According to MACE-MPA-0 (machine-learned potential), a neutral copper-site vacancy (V$_\text{Cu}$) in MgCu$_{2}$SbS$_{4}$ (I$\bar{4}$2m) (32-atom cell, from the pure elements) has a formation energy of 0.6 eV.
At the SevenNet-0 (machine-learned potential) level, a (110)-oriented ordered Fe$_{2}$Ga$_{0.5}$Al$_{2.5}$ surface (P4/mmm) (6.2 Å film) shows a specific surface energy of 1.6 J/m².
At the HSE03 level, the (100) surface of USbTe (P4/nmm) (8.5 Å film) shows a maximum spin magnetic moment on a single atom of 2.608 μB.
According to DFT-PBEsol, a titanium dopant on a tantalum site (Ti$_\text{Ta}$) in TaAu$_{4}$ (I4/mmm) (1 in 5) has a ΔE$_{sub}$ of -0.7 eV.
As measured, Mo (Im-3m) has a shear modulus of 116 GPa (bcc), a Young's modulus of 324 GPa (bcc), a C11 of 450 GPa (bcc), a C12 of 172.7 GPa (single crystal), a C44 of 109.2 GPa (single crystal, 273 K) and a Poisson's ratio of 0.305 (bcc). According to SevenNet-0 (machine-learned potential), Mo (Im-3m) has an arithmetic mean of the Voigt and Reuss shear moduli of 15.98 GPa, an E$_{VRH}$ of 46.95 GPa, a single-crystal elastic constant C11 of 321.0 GPa, a single-crystal elastic constant C12 of 217.3 GPa, a single-crystal elastic constant C44 of 5.20 GPa and a ν$_{H}$ of 0.469.
At the DFT-r2SCAN level, PdNi$_{4}$AlP (P4/mmm) shows a lattice parameter along the a axis of 3.618 Å and a c-axis length of 6.357 Å.
According to PET-OMAD-S (machine-learned potential), GaAl3As2Sb2 (P3m1) has a single-crystal elastic constant C44 of 25.25 GPa, a ν$_{H}$ of 0.278, an empirically predicted hardness H$_{V}$ of 4.373 GPa, a longitudinal wave velocity of the polycrystalline aggregate of 4.649 km s⁻¹, a transverse elastic wave velocity in the polycrystal of 2.577 km s⁻¹ and a θ$_{D}$ from elastic constants of 288.9 K.
According to DD-RSH-CAM, K$_{2}$HSBr (P2$_{1}$/m) has a computed largest energy gap near the Fermi level of 6.525 eV and a computed occupied-unoccupied gap of 6.525 eV.
According to DFT-PBEsol, Zr4AsN2S (P-6m2) has a formation energy from the elements of -1.7 eV atom⁻¹.
At the DFT-HSE06 level, neutral antisite bismuth on the gold sublattice (Bi$_\text{Au}$) in CaAuBi$_{2}$ (P4/nmm) (32-atom cell) shows a DOS within ~0.4 eV of E$_{F}$ of 0.452 states/eV per atom.
According to MS1, the (110) surface of CaSiN2 (I-42d) (3.7 Å film) has an ionization energy of 4.1 eV.
According to HSE12s, an indium dopant on an aluminum site (In$_\text{Al}$) in Mg$_{2}$RhAl$_{4}$Ge$_{2}$ (C2/m) (1 in 16) has a DOS within ~0.4 eV of E$_{F}$ of 0.195 states/eV per atom.
According to DFT-PBEsol, a (100)-oriented Ni$_{3}$Sn$_{2}$Sb surface (Cmcm) (5.9 Å film) has a specific surface energy of 1.4 J/m².
According to DFT (LDA), a (100)-oriented Mo$_{2}$RhNi surface (I4/mmm) (5.6 Å film) (remark: doubtful: it includes the strain energy of another functional's geometry) has a specific surface energy of 3.3 J/m².
At the DFT-r2SCAN level, La$_{3}$Zn$_{8}$GaIn$_{3}$ (P1) (far pair) shows a DOS within ~0.4 eV of E$_{F}$ of 0.387 states/eV per atom.
According to EAM (force field), Co$_{5}$Pd$_{4}$Ni (P3m1) has an arithmetic mean of the Voigt and Reuss shear moduli of 56.04 GPa, an E$_{VRH}$ of 151.7 GPa, a single-crystal elastic constant C11 of 263.3 GPa, a single-crystal elastic constant C12 of 154.6 GPa, a single-crystal elastic constant C13 of 115.4 GPa and a single-crystal elastic constant C33 of 261.3 GPa.
At the DFT-r2SCAN level, InSbGeTe$_{4}$ (R3m) (remark: doubtful: the gap is so narrow that the bands may be inverted) shows an electron band mass of 0.17 m₀.
At the DFT-HSE06 level, a (010) film of Cu5Sb (about 8 Å thick, with As for the outermost Sb) (remark: doubtful) shows a work function Φ of 4.4 eV.
When La2SiO5 (P21/c) is measured, the optical gap is 4.94 eV (undoped, indirect Tauc plot, diffuse reflectance). At the DFT-PBEsol level, a niobium dopant on a silicon site (Nb$_\text{Si}$) in monoclinic lanthanum oxyorthosilicate (1 in 4) shows a computed largest energy gap near the Fermi level of 2.762 eV and a computed occupied-unoccupied gap of 0.555 eV.
According to DFT-PBEsol, a (110) surface slab of RhCu$_{4}$Al$_{5}$ (about 9 Å thick ({310} on the underlying cubic axes), with Ag for the outermost Cu) has a DOS within ~0.2 eV of E$_{F}$ of 0.344 states/eV per atom.
According to DFT-PBEsol, a neutral zirconium-site vacancy (V$_\text{Zr}$) in ZrTa$_{2}$C$_{3}$ (I4/mmm) (30-atom cell) has a DOS within ~0.4 eV of E$_{F}$ of 0.271 states/eV per atom.
When SnO2 (P42/mnm) is measured, the volume is 11.92 Å³/atom (diffraction). At the DFT-HSE06 level, rutile tin dioxide (P4$_{2}$/mnm) shows an average volume per atom of 12 Å³ per atom.
At the BEEF-vdW level, a neutral nitrogen interstitial (N$_\text{i}$) in Sc$_{4}$Rh$_{3}$Cu (P4/mmm) (32-atom cell, from the pure elements) (remark: doubtful: it includes the strain energy of another functional's geometry) shows a formation energy of -1.6 eV.
According to PET-OMat-S (machine-learned potential), ordered MgS$_{0.5}$Se$_{0.5}$ (Pmn2$_{1}$) has an average volume per atom of 25 Å³ per atom.